Calculated properties

When Zr8AgAuIn2 [C2/m] is calculated with HISS, the volume is 21.8 Å³/atom.

We ran PET-OMat-S (machine-learned potential) on AgInSiS4 [#82] and found that its K0 is 31 GPa.

When TaNbVSi6 [#3] is calculated with AM05, the volume is 13.7 Å³/atom.

When NbHf2SiC4 [#156] is calculated with PBEsol, the stiffness matrix element C33 is 308.7 GPa, the stiffness matrix element C44 is 36.99 GPa, the ν_VRH is 0.353, the aggregate compressional wave velocity VP is 5.616 km/s, the polycrystalline transverse sound velocity is 2.676 km/s and the Debye temperature from elastic constants is 373.4 K.

When Cs2Cd2SSe2 [#12] is calculated with HSE06, the calculated direct band gap is 2.328 eV.

Measurements on unstrained TiNBr (Pmmn) find a volume of 18.26 Å³/atom (diffraction). When TiNBr [#166] (-3% uniaxial strain along [11-20]) is calculated with rVV10, the volume is 16.4 Å³/atom.

We ran r²SCAN on MgO [Fm-3m] (+1.5% shear strain between [001] and [110]) and found that its mean nearest-neighbour distance is 2.102 angstrom, its minimum first-shell distance around Mg is 2.102 angstrom and its maximum distance from Mg to its first-shell neighbors is 2.102 angstrom.

When Sr2CN2F2 [#164] is calculated with optPBE-vdW, the frequency of the lowest Γ-point optical mode (negative values denote imaginary frequencies) is 67.26 1/cm.

We ran r²SCAN on Zn2Ni3In [R-3m] and found that its average DOS within approximately ±0.2 eV of the Fermi level is 0.850 states/eV per atom, its free-carrier plasma energy averaged over all directions is 4.150 eV, its intraband plasma frequency ωp (E ∥ ab) is 3.625 eV, its ωp ∥ c is 5.039 eV, its product of resistivity and electron mean free path, averaged over directions is 10.90 10⁻¹⁶ Ω m² and its resistivity–mean free path product in the basal plane is 14.07 10⁻¹⁶ Ω m².

When HfZrCu2 [P4mm] is calculated with r²SCAN, the volume is 17.0 Å³/atom.

When SrYCd4 [#119] (on the lattice of SrYGa4) is calculated with HSE06, the frequency of the lowest Γ-point optical mode (negative values denote imaginary frequencies) is -45.45 1/cm.

When Ga2AlN2As [#156] is calculated with PET-MAD-S 1.6 (machine-learned potential), the enthalpy of formation is -0.53 eV atom⁻¹.

We ran PBEsol on ordered Ba1.5Sr0.5CdS3 [#8] and found that its frequency of the lowest Γ-point optical mode (negative values denote imaginary frequencies) is 50.24 1/cm, its ⟨ε∞⟩ is 5.926 and its mean long-wavelength refractive index is 2.434.

We ran rVV10 on Sn2S3 [C2/m] (remark: doubtful: it relaxed to a cell whose proportions differ from the given one's by over 8%) and found that its frequency of the lowest Γ-point optical mode (negative values denote imaginary frequencies) is 32.37 1/cm.

When RaSnF6 [#148] (at 12 GPa) is calculated with r2SCAN+D3(BJ), the volume is 12.9 Å³/atom.

We ran PBEsol on LuTaO4 [I-4m2] (remark: without LO-TO splitting) and found that its highest optical phonon frequency at Γ is 701 1/cm.

We ran PBEsol on Ti4ZnInO2 [P-6m2] and found that its volume is 13.3 Å³/atom.

When ZnSiAs2 [#160] (+2% biaxial strain in the (11-20) plane, other dimensions held) is calculated with PET-MAD-S 1.6 (machine-learned potential), the frequency of the lowest Γ-point optical mode (negative values denote imaginary frequencies) is 67.23 1/cm.

When Mg2CuAlSe4 [#121] (+3% biaxial strain in the (100) plane, other dimensions held) is calculated with PET-OMAD-S (machine-learned potential), the energy relative to the unstrained structure is 15.04 meV/atom and the mean in-plane stress σ∥ (positive = tensile) is 3.203 GPa.

We ran BEEF-vdW on Na2AgAsTe4 [#82] and found that its volume is 33.7 Å³/atom.

When CsCaBN2 [#119] is calculated with LDA, the enthalpy of formation is -0.60 eV atom⁻¹.

We ran TM on Sn2Pb3S3Se2 [R-3m] and found that its volume is 26.3 Å³/atom.

When YIn2Te2S2 [#8] (on the lattice of ScIn2Te2S2) is calculated with HSE06, the calculated band gap Eg is 0.00 eV.

We ran HSE06 on ordered Sn0.25Ge0.125Si0.625 [#156] (+1.6% biaxial strain in the (0001) plane) and found that its volume is 24.5 Å³/atom.

We ran r²SCAN on RbCuTe [#194] and found that its volume is 31.0 Å³/atom.

When MgYZnGa [F-43m] (on the lattice of MgYAuGa) is calculated with WC, the average DOS within approximately ±0.2 eV of the Fermi level is 0.240 states/eV per atom and the mean Fermi velocity ⟨vF⟩ is 5.340 10⁵ m/s.

When Ge7STe6 [#166] is calculated with PBEsol, the enthalpy of formation is -0.10 eV atom⁻¹.

We ran SevenNet-l3i5+D3(BJ) (machine-learned potential) on LiAuO2 [#12] and found that its frequency of the lowest Γ-point optical mode (negative values denote imaginary frequencies) is -119.2 1/cm.

When W2TaVC4 [R-3m] is calculated with r2SCAN+SOC, the volume is 10.2 Å³/atom.

When W3N [#182] is calculated with PBEsol, the volume is 13.1 Å³/atom.

When TiVTaC3 [Imm2] is calculated with SevenNet-l3i5 (machine-learned potential), the K0 is 299 GPa.

We ran PBEsol on Mg2CoAg [P4/mmm] and found that its enthalpy of formation is 0.02 eV atom⁻¹.